crystal & symmetry & case & functional & remark & result & experiment \\
\hline
CdMgSe$_{2}$ & P3m1 & +2.4% shear deformation between [11$\bar{2}$0] and [1$\bar{1}$00] & PBEsol & - & energy relative to the unstrained cell 0.688 meV/atom; shear stress 0.336 GPa & - \\
C$_{12}$H$_{28}$NiP$_{2}$Se$_{4}$ & P2$_{1}$/c & - & HSE06 & - & calculated smallest direct gap 3.055 eV & - \\
C$_{8}$H$_{8}$OS$_{2}$ & P$\bar{1}$ & (001) plane strained biaxially by +1% & rVV10 & - & energy relative to the unstrained cell 0.082 meV/atom; mean in-plane stress, positive in tension 0.258 GPa & - \\
Ta$_{5}$Mn$_{3}$ & P4/mmm & - & MACE-MPA-0 (machine-learned potential) & - & elastic constant C44 102.2 GPa; Poisson's ratio (Hill average) 0.332; longitudinal speed of sound in a polycrystal 5.196 km/s; transverse speed of sound in a polycrystal 2.608 km/s; elastic Debye temperature 350.5 K & - \\
ZrTiC$_{2}$ & P$\bar{3}$m1 & - & HSE06 & - & volume 11.5 Å³ per atom & - \\
CaH$_{2}$S$_{2}$ & P$\bar{3}$m1 & in the unit cell of SrH$_{2}$S$_{2}$ & vdW-DF & - & bulk modulus 13 GPa & - \\
HfZrTiS₃Se₃ & Cm & - & HSE06+D3(BJ) & - & calculated band gap 0.90 eV & - \\
NiRhF$_{6}$ & P312 & - & r2SCAN & - & energy of formation -1.92 eV per atom & - \\
MgCd$_{3}$O$_{4}$ & Cmmm & ordered Imma structure & r2SCAN & - & energy of formation -1.62 eV per atom & - \\
Zn2CdPb4STe6 & Cm & on the lattice of Zn2CdHg4STe6 & PBEsol & - & hole mass (harmonic mean over directions) 0.579 m_e & - \\
In$_{3}$B$_{2}$PAs$_{4}$ & Imm2 & - & PBEsol & - & energy of formation 0.16 eV per atom & - \\
CdSnO$_{2}$ & Pmm2 & - & HISS & - & calculated band gap 1.50 eV & - \\
VMoCl6 & R-3 & - & r2SCAN & - & net moment 0.62 μB per atom & - \\
MnAu8Cu2 & C2/m & +1.5% biaxial strain in the (100) plane & r2SCAN & - & density of states within about 0.4 eV of the Fermi level 0.294 states/eV per atom; spin polarisation near the Fermi level -3.79 %; largest spin moment on one atom 4.373 μB; energy relative to the unstrained cell 2.369 meV/atom; mean in-plane stress, positive in tension 1.420 GPa & - \\
Lu$_{2}$YAlO$_{6}$ & R$\bar{3}$ & - & r2SCAN & - & hole mass (harmonic mean over directions) 2.057 m_e & - \\
Nb$_{3}$TeBr$_{7}$ & P3m1 & - & LDA & doubtful & mean electron mass 1.69 electron masses & - \\
Pt$_{2}$Cu$_{4}$Al$_{9}$ & P$\bar{3}$m1 & - & LDA & doubtful: it includes the strain energy of another functional's geometry & energy of formation -0.47 eV per atom & - \\
Sr2NiReO6 & I4/m & - & LAK & - & density of states within about 0.2 eV of the Fermi level 0.337 states/eV per atom; spin polarisation near the Fermi level 100 %; largest spin moment on one atom 1.720 μB & - \\
Mg$_{2}$HgZnSeTe$_{3}$ & P1 & - & HSE06 & - & energy of formation -0.79 eV per atom & - \\
MnCo$_{2}$Ge & Fm$\bar{3}$m & (111)-plane biaxial strain: +2%, cell clamped out of plane & LDA & - & net moment 1.25 μB per atom & unstrained MnCo2Ge (Fm-3m): saturation moment per atom = 1.278 μB (saturation magnetisation) \\
TiSiC$_{2}$ & R3m & - & vdW-DF-cx & - & energy of formation -0.11 eV per atom & - \\
monoclinic digallium triselenide & - & - & GLLB-SC & - & mean electron mass 0.18 electron masses & - \\
MgMoF$_{6}$ & P$\bar{3}$1c & (0001) plane strained biaxially by -0.8% & CHGNet 0.3.0 (machine-learned potential) & - & energy relative to the unstrained cell 0.272 meV/atom; mean in-plane stress, positive in tension -0.413 GPa & - \\
Ti$_{8}$AgAuIn$_{6}$ & I4/mmm & - & MACE-MPA-0 (machine-learned potential) & - & lowest optical phonon at the zone centre (negative if imaginary) 53.42 cm⁻¹ & - \\
UFeGa$_{5}$ & P4/mmm & +3% [110] uniaxial strain, lateral dimensions fixed & r2SCAN & doubtful & density of states within about 0.2 eV of the Fermi level 0.565 states/eV per atom; spin polarisation near the Fermi level 21.26 %; largest spin moment on one atom 2.240 μB & - \\
C10H14FeN4O12 & P-1 & at 8 GPa & r2SCAN+rVV10 & doubtful: two programs disagree under rVV10 & net moment 0.10 μB per atom & - \\
MnNi2In3 & P4/mmm & - & r2SCAN & - & volume 16.1 Å³ per atom & - \\
C$_{18}$H$_{16}$S$_{2}$ & P2$_{1}$/c & under 4.5 GPa pressure & r2SCAN+D3(BJ) & - & lattice constant a 11.76 Å; lattice constant b 7.203 Å; lattice constant c 7.345 Å; density 1.694 g/cm³; mean distance to the nearest neighbour 1.186 Å; shortest distance from H to its first shell of neighbours 1.075 Å & - \\
1T-niobium(IV) selenide & - & +3% shear deformation between [0001] and [11$\bar{2}$0] & TM & - & density of states within about 0.2 eV of the Fermi level 0.606 states/eV per atom; mean Fermi velocity 4.540 10⁵ m/s & - \\
Hg6S2SeTe3 & P3m1 & - & LDA & doubtful: it includes the strain energy of another functional's geometry & energy of formation -0.16 eV per atom & - \\
Pb$_{2}$Zn$_{4}$SSe$_{5}$ & P3m1 & - & LDA & doubtful: it includes the strain energy of another functional's geometry & energy of formation -0.45 eV per atom & - \\
MgGd$_{2}$FeO$_{6}$ & C2/m & under 6 GPa pressure & PBEsol & - & lattice constant a 9.101 Å; lattice constant b 5.221 Å; lattice constant c 5.353 Å; density 7.815 g/cm³; mean distance to the nearest neighbour 1.944 Å; mean distance from the Gd site to its 5 nearest neighbours 2.323 Å & - \\